RbLi2Sb in R3m was studied in DFT-PBEsol (remark: doubtful: the gap is so narrow that the bands may be inverted), where its directionally averaged hole effective mass (harmonic mean) equals 0.410 m_e.
SrY₂Al₉ in R3̄m (on the lattice of LaY2Al9) was studied in DFT-r2SCAN, where its ρab (phonon-limited, 300 K) equals 27.06 μΩ-cm, its c-axis electron-phonon resistivity at 300 K equals 32.31 μΩ-cm, its λep equals 0.313 and its average distance an electron travels between collisions at 300 K equals 8.136 nm.
Within DFT-r2SCAN, In₃GaAs₂Sb₂ in Cm is found to have a ΔHf of -0.30 eV per atom.
Ca₆Mg₂O in Fm3̄m was studied in DFT-HSE06, where its calculated band gap Eg equals 0.00 eV.
Ba₂Zn₄BiP₃ in C222 was studied in MACE-MPA-0 (machine-learned potential) (remark: doubtful: it relaxed to a cell whose proportions differ from the given one's by over 8%), where its arithmetic mean of the Voigt and Reuss shear moduli equals 18.20 GPa, its Young's modulus (Voigt–Reuss–Hill average) equals 49.73 GPa, its maximum zone-centre phonon frequency ω_max of the modelled cell equals 239.0 cm^-1, its mixing energy relative to BaZn₂Bi₂ and BaZn₂P₂ in the I4/mmm structure equals 23.87 meV atom⁻¹, its Hill-averaged Poisson ratio equals 0.366 and its longitudinal sound speed in the polycrystalline material equals 3.743 km s⁻¹.
Within DFT-r2SCAN, W₂SeSO₈ in Cm is found to have a maximum zone-centre phonon frequency ω_max of the modelled cell of 1005 cm^-1.
Experimentally, unstrained Pd3Sn (Pm-3m) has a volume of 15.71 Å³/atom (diffraction). Within DFT-r2SCAN, atokite (Pd₃Sn) (+1.2% biaxial strain in the (001) plane) is found to have a volume of 16.2 A^3/atom.
Within DFT-r2SCAN, Lu₄S₃O₄ in Amm2 is found to have a volume of 15.9 A^3/atom.
Within DFT-PBEsol, VMo₂N₃ in R32 is found to have an elastic constant C33 of 851.3 GPa, an elastic constant C44 of 190.2 GPa, a direction-averaged Drude plasma frequency of 6.101 eV, a bare in-plane plasma frequency ωp,ab of 5.781 eV, an intraband plasma frequency ωp (E ∥ c) of 6.696 eV and a direction-averaged resistivity scaling figure of merit (ρ0λ) of 7.013 10⁻¹⁶ Ω m².
LuScN₂ in C2/m was studied in HISS, where its calculated Eg (direct) equals 1.928 eV.
anti-CdI2-type Ta₂C was studied in DFT-HSE06, where its DOS near EF (about ±0.2 eV) equals 0.210 states/eV per atom and its mean carrier speed at the Fermi energy equals 5.135 10⁵ m/s.
Sr₄Zr₃PbO₁₂ in Im3̄m (on the lattice of Ba4Zr3PbO12) was studied in r²SCAN+rVV10, where its calculated Eg (direct) equals 2.927 eV.